Computed values

## 1T-PtS2 [P-3m1], +3% biaxial strain in the (10-10) plane
LMBJ results
hole effective mass (harmonic mean over directions): 0.681 m0

## trigonal Ni2PtCu4Al3 [P3m1], under 8 GPa
r2SCAN results
relative volume change: -5.136 %

## rhombohedral NiInSn [R3m]
PBEsol results
N(E) within ~0.2 eV of EF: 0.590 states/eV per atom
⟨vF⟩: 6.160 10⁵ m/s

## hexagonal CsLaTe2 [P63/mmc]
PBEsol results
heat of formation: -1.46 eV per atom

## KAgCl3 [R-3c]
HSE06 results
remark: doubtful: the run may have ended in a false, metastable or unconverged electronic or spin state
N(E) within ~0.2 eV of EF: 0.222 states/eV per atom

## CaC2-III [C2/m]
PET-MAD-S 1.6 (machine-learned potential) results
volume per atom: 16.5 Å³/atom
measured: CaC2 (P-1): volume 16.32 Å³/atom (diffraction)

## tetragonal ordered Si0.5Ge0.5 [P-4m2], biaxially strained by +1% in the (100) plane
Tersoff (force field) results
volume per atom: 21.6 Å³/atom

## tetragonal RhCo3Al4 [P4/mmm]
PBEsol results
volume per atom: 11.7 Å³/atom

## tetragonal Mg4VO5 [I4/m], magnetic configuration: parallel
AM05 results
calculated band gap: 0.29 eV

## L12 VRh3
r2SCAN results
heat of formation: -0.42 eV per atom

## trigonal U2N2Te [P-3m1]
PBEsol results
lattice constant a: 3.831 Å
lattice parameter c: 7.202 Å
mean Te-site bond distance (CN = 6): 3.140 Å

## cubic BeZn3Se4 [P-43m], [001] axis strained by +3%, remaining dimensions unchanged
PET-MAD-S 1.6 (machine-learned potential) results
E_strained − E_unstrained: 5.634 meV per atom
uniaxial tensile stress (negative in compression): 2.758 GPa

## trigonal Nb3Cr3C2N4 [P3m1]
TPSS results
remark: doubtful: it includes the strain energy of another functional's geometry
heat of formation: -0.57 eV per atom

## tetragonal MnFeSi2 [P4/mmm]
PBEsol+DMFT results
calculated band gap: 0.00 eV

## tetragonal Mn2Pd5Cu [I4/mmm]
PBEsol results
volume per atom: 13.9 Å³/atom

## tetragonal Zr3Pt4As4 [I-42m]
PET-OMat-S (machine-learned potential) results
minimum optical phonon frequency ω_min at the Γ point (imaginary modes negative): 64.49 cm⁻¹